## SrBiO2Br (space group P2_1/m)
DFT (PBE) results
magnetic moment: 0.00 Bohr magnetons per atom

## Hg2InTaO6 (space group P2_1/c)
HSE06 hybrid DFT results
magnetic moment: 0.00 Bohr magnetons per atom

## CuCrF6 (space group R-3)
r²SCAN+U results
maximum local magnetic moment: 2.18 μB
saturation magnetisation μ_0M_s: 0.13 T

## KClO3 (space group Pnma)
DFT (PBEsol) results
average volume per atom: 17.4 Å³/atom
expt.: volume 17.35 Å³/atom (296 K, diffraction)